{"compound": "Hf2Zr5C3N4", "space_group": "R3m", "system": "at 4 GPa", "method": "BEEF-vdW", "average DOS within approximately ±0.4 eV of the Fermi level [states/eV per atom]": 0.245}
{"compound": "Zr6AlGa2N3", "space_group": "C2/m", "method": "LDA", "average DOS within approximately ±0.4 eV of the Fermi level [states/eV per atom]": 0.383}
{"compound": "MoWCoNi2Si4", "space_group": "C2", "system": "C2 order with 100% unlike pairs", "method": "HSE06", "average DOS within approximately ±0.4 eV of the Fermi level [states/eV per atom]": 0.309}
{"compound": "NbB12", "space_group": "Fm-3m", "method": "HSE06", "average DOS within approximately ±0.4 eV of the Fermi level [states/eV per atom]": 0.121}
{"compound": "Pd3Bi2Se2", "space_group": "C2/m", "system": "-1.5% uniaxial strain along [001]", "method": "vdW-DF", "average DOS within approximately ±0.4 eV of the Fermi level [states/eV per atom]": 0.381, "energy relative to the unstrained structure [meV per atom]": 0.720, "uniaxial stress (tension positive) [GPa]": -0.656}
{"compound": "B27 FeB", "method": "r²SCAN", "average DOS within approximately ±0.4 eV of the Fermi level [states/eV per atom]": 0.537, "spin polarisation of the electronic states near the Fermi level [%]": -43.82, "maximum local spin moment [Bohr magnetons]": 2.170, "measured": "ordered moment 1.1 μB (for Fe, 4 K, magnetisation)"}
{"compound": "Sc4CSeS2", "space_group": "Cmmm", "method": "BEEF-vdW", "average DOS within approximately ±0.4 eV of the Fermi level [states/eV per atom]": 0.345}
{"compound": "Sn4Cd2STe5", "space_group": "P3m1", "method": "HSE06", "average DOS within approximately ±0.4 eV of the Fermi level [states/eV per atom]": 0.078}
{"compound": "Ni2Au3CuSn6", "space_group": "P-31m", "system": "-0.5% biaxial strain in the (0001) plane", "method": "r²SCAN", "remark": "doubtful: the average over energy may be far from the value at the Fermi level itself, and can even change the other way", "average DOS within approximately ±0.4 eV of the Fermi level [states/eV per atom]": 0.368}
{"compound": "Sn2As3O10", "space_group": "Cm", "system": "on the lattice of Sn2P3O10", "method": "r²SCAN", "average DOS within approximately ±0.4 eV of the Fermi level [states/eV per atom]": 0.179}
{"compound": "MgCu5S5Se", "space_group": "P3m1", "system": "-0.75% biaxial strain in the (0001) plane", "method": "PBEsol", "average DOS within approximately ±0.4 eV of the Fermi level [states/eV per atom]": 0.650, "energy relative to the unstrained structure [meV per atom]": 0.707, "direction-averaged in-plane stress σ_ip (positive for tension) [GPa]": -0.844}
{"compound": "Ni6Al5Si", "space_group": "Cmmm", "method": "r²SCAN", "average DOS within approximately ±0.4 eV of the Fermi level [states/eV per atom]": 0.376, "modulus of rigidity (Hill average) [GPa]": 79.76, "VRH-averaged elastic modulus E [GPa]": 208.8, "VRH Poisson's ratio": 0.309, "polycrystalline longitudinal sound velocity [km s⁻¹]": 6.837, "S-wave velocity of the polycrystalline material [km s⁻¹]": 3.596}
{"compound": "CGe13Si2", "space_group": "P3m1", "system": "+2% biaxial strain in the (0001) plane, other dimensions held", "method": "r²SCAN", "average DOS within approximately ±0.4 eV of the Fermi level [states/eV per atom]": 0.062, "energy relative to the unstrained structure [meV per atom]": 9.860, "direction-averaged in-plane stress σ_ip (positive for tension) [GPa]": 3.716}
{"compound": "Sc6Bi2SbTe3", "space_group": "C2/m", "system": "-1.5% biaxial strain in the (001) plane", "method": "PBEsol", "average DOS within approximately ±0.4 eV of the Fermi level [states/eV per atom]": 0.538, "energy relative to the unstrained structure [meV per atom]": 3.172, "direction-averaged in-plane stress σ_ip (positive for tension) [GPa]": -1.337}
{"compound": "Cu5Co7", "space_group": "P3m1", "system": "on the lattice of Rh5Co7", "method": "PBEsol", "average DOS within approximately ±0.4 eV of the Fermi level [states/eV per atom]": 0.946, "spin polarisation of the electronic states near the Fermi level [%]": -60.70, "maximum local spin moment [Bohr magnetons]": 1.701}
{"compound": "C42H24N16Se2", "space_group": "P-1", "method": "r²SCAN+D3(BJ)", "average DOS within approximately ±0.4 eV of the Fermi level [states/eV per atom]": 0.068, "modulus of rigidity (Hill average) [GPa]": 5.27, "VRH-averaged elastic modulus E [GPa]": 13.91, "VRH Poisson's ratio": 0.320}